Crystal; Space group; Method; Mean atomic volume [Å³ per atom]; experiment
Na3TlBr4; Pmmm; r2SCAN+rVV10; 29; -
monoclinic PbLuO₂Cl; P2₁/m; DFT (r2SCAN); 19; -
MgAl2S4; I-42d; DFT (r2SCAN); 21; MgAl2S4 (Pnma): volume = 19.10 Å³/atom (diffraction)
orthorhombic NaTi₂Cl₆; Fdd2; DFT (PBE); 24; -